First-principles data

Within PET-OMat-S (machine-learned potential), tetragonal CoGa₅Rh₄ (space group P4/mmm, tetragonal) is found to have a mean atomic volume of 13.6 Å3/atom. Sn substituting for Ga (Sn_{Ga}) in tetragonal GaMn₂Ta (space group P4/mmm, tetragonal) (substitution level 1/8) was studied in PBEsol, where its electronic DOS in a window of about ±0.4 eV centered on the Fermi energy equals 0.730 states/eV per atom, its spin polarisation of the electronic states near the Fermi level equals -60.64 %, its net magnetic moment of the simulation cell (spin only) equals 15.35 Bohr magnetons and its maximum local spin moment equals 1.191 Bohr magnetons. The (001) surface of Au2Ag8Zn (space group C2/m) (12.3 Å film) was studied in r2SCAN+SOC, where its workfunction equals 4.31 eV. Within vdW-DF-cx, hexagonal SnTa₂V₃ (space group P6₃/mmc, hexagonal) is found to have an electronic DOS in a window of about ±0.4 eV centered on the Fermi energy of 1.101 states/eV per atom. Within r2SCAN, rhombohedral NiSiTa(11-20) surface (space group R-3m, rhombohedral) (3.9 Å thick layer) is found to have a mean nearest-neighbour (NN) spacing of 2.333 angstrom, a vertical distance between the film's topmost and bottommost nuclei of 1.988 angstrom and a minimum nearest-neighbour distance of 2.320 angstrom. V substituting for Sn in Ca2SnO4 (space group Imma) (1 in 4) was studied in r2SCAN+rVV10, where its calculated width of the largest electronic gap close to E_F equals 1.495 eV and its calculated gap between the highest occupied and lowest unoccupied levels equals 1.495 eV. Experiment gives undoped Ca2SnO4 (Pbam) a band gap of 5.05 eV. A neutral Ba vacancy (next to 12 Ag and 6 Au) in Ba2Au5Ag5 (space group Pmmm) (24-atom cell) was studied in r2SCAN, where its mean outward NN displacement Δr around the defect equals -0.039 angstrom and its largest atomic shift in the host crystal equals 0.155 angstrom. Within LDA, monoclinic Al₂In₂N₃Sb (space group Pm, monoclinic) is found to have an electronic DOS in a window of about ±0.4 eV centered on the Fermi energy of 0.156 states/eV per atom. rhombohedral Al₂Cr₂V₃ (space group R-3m, rhombohedral) was studied in PBEsol+DMFT, where its largest paramagnetic-state d-shell local moment at long times equals 0.828 Bohr magnetons and its largest unscreened (instantaneous) d-shell local moment equals 2.199 Bohr magnetons. trigonal Co₃Ni₃Pd₂ (space group P3m1, trigonal) was studied in PBEsol+DMFT, where its largest paramagnetic-state d-shell local moment at long times equals 1.331 Bohr magnetons and its largest unscreened (instantaneous) d-shell local moment equals 1.796 Bohr magnetons. Bi substituting for Co (Bi_{Co}) in trigonal CoGeTi (space group P31m, trigonal) (substitution level 1/9) was studied in optB88-vdW, where its electronic DOS in a window of about ±0.4 eV centered on the Fermi energy equals 0.795 states/eV per atom, its spin polarisation of the electronic states near the Fermi level equals -0.27 %, its net magnetic moment of the simulation cell (spin only) equals 1.737 Bohr magnetons and its maximum local spin moment equals 0.387 Bohr magnetons. Within r2SCAN, rhombohedral CeMg₂Ni₉ (space group R-3m, rhombohedral) is found to have an electronic DOS in a window of about ±0.4 eV centered on the Fermi energy of 0.964 states/eV per atom, a spin polarisation of the electronic states near the Fermi level of -43.66 % and a maximum local spin moment of 0.414 Bohr magnetons. triclinic Pb₇S₄Se₃ (space group P1, triclinic) was studied in r2SCAN, where its calculated width of the largest electronic gap close to E_F equals 0.601 eV and its calculated gap between the highest occupied and lowest unoccupied levels equals 0.601 eV. Within r2SCAN, Sn substituting for Ge (Sn_{Ge}) in rhombohedral GaGe₃Te₄Y₈ (space group R-3m, rhombohedral) (substitution level 1/6) is found to have an energy of substitution of 0.64 eV. Pd substituting for Ni (Pd_{Ni}) (next to 4 Cu, 1 Sb and 3 Sn) in trigonal Cu₃Ni₆SbSn₂ (space group P-3m1, trigonal) (substitution level 1/24) was studied in SevenNet-l3i5 (machine-learned potential), where its energy of substitution equals -0.30 eV. Within r2SCAN, S substituting for O (S_{O}) (2-fold site) in rhombohedral As₂CaGa₂O₇ (space group R32, rhombohedral) (substitution level 1/21) is found to have an energy of substitution of 2.58 eV. Within r2SCAN+rVV10, Fe substituting for Sn in Sr2SnO4 (space group P42/ncm) (1 in 4) is found to have a calculated width of the largest electronic gap close to E_F of 0.524 eV and a calculated gap between the highest occupied and lowest unoccupied levels of 0.524 eV. As measured, undoped Sr2SnO4 (Cmce) has an optical gap of 4.6 eV (roughly, at an unstated temperature, by optical absorption). Within GW (G₀W₀@r2SCAN), tetragonal As₂GaIn₂Sb(100) surface (space group I-4m2, tetragonal) (6.4 Å thick layer) is found to have a calculated E_g of 0.90 eV. Y substituting for Ca (next to 3 Ga, 7 In and 3 Pt) in Ca2Pt2In3Ga (space group Cm) (1 in 8) was studied in r2SCAN, where its energy of substitution equals -0.31 eV. Ba2UNiO6 (space group Fm-3m) was studied in PBEsol, where its bulk modulus equals 129 GPa. Within r2SCAN+rVV10, Al substituting for In (Al_{In}) in trigonal BiGe₂InTe₅ (space group P3m1, trigonal) (substitution level 1/4) is found to have an electronic DOS in a window of about ±0.4 eV centered on the Fermi energy of 0.252 states/eV per atom. Ti6NbBi (space group Amm2) was studied in PBEsol, where its mean atomic volume equals 17.5 Å3/atom. Ta3VO10 (space group P1) was studied in PBEsol, where its calculated E_g equals 1.97 eV. tetragonal Ag₄Sc(110) surface (space group I4/m, tetragonal) (4.6 Å thick layer) was studied in HSE03, where its workfunction equals 3.98 eV. KNiAu3C6N6 (space group P312) was studied in DD-RSH-CAM, where its calculated width of the largest electronic gap close to E_F equals 4.774 eV, its calculated gap between the highest occupied and lowest unoccupied levels equals 4.774 eV and its maximum local spin moment equals 1.871 Bohr magnetons. cubic MoNb₂Ru (space group Fm-3m, cubic) was studied in LDA, where its electronic DOS in a window of about ±0.4 eV centered on the Fermi energy equals 0.570 states/eV per atom. Within HSE06, a neutral vacant Ba site (Va_{Ba}) (16-fold site) in monoclinic BaBr₂H (space group P2/m, monoclinic) (32-atom simulation cell) is found to have a calculated width of the largest electronic gap close to E_F of 5.370 eV, a calculated gap between the highest occupied and lowest unoccupied levels of 0.054 eV and a maximum local spin moment of 0.219 Bohr magnetons. orthorhombic AuLa₂Mg₄Ni(110) surface (space group Amm2, orthorhombic) (9.7 Å thick layer) was studied in PBEsol, where its surface energy per unit area equals 1.20 J m-2. Within PBEsol, orthorhombic Ag₂CoSc₃ (space group Cmmm, orthorhombic) (remark: without LO-TO splitting) is found to have a highest-frequency Γ mode without LO–TO splitting of 256 cm-1. Within r2SCAN, In substituting for Cd (In_{Cd}) in tetragonal Bi₂Cd (space group I4₁22, tetragonal) (substitution level 1/8) is found to have an electronic DOS in a window of about ±0.4 eV centered on the Fermi energy of 0.152 states/eV per atom. Within PBEsol, tetragonal MnSiTa₄(101) surface (space group P4/mcc, tetragonal) (7.8 Å thick layer) is found to have an electronic DOS in a window of about ±0.2 eV centered on the Fermi energy of 1.028 states/eV per atom. Neutral Hf on the Ru site (Hf_{Ru}) in tetragonal CFeHfRu₂ (space group P4/mmm, tetragonal) (30-atom simulation cell) was studied in HSE06, where its electronic DOS in a window of about ±0.4 eV centered on the Fermi energy equals 0.240 states/eV per atom.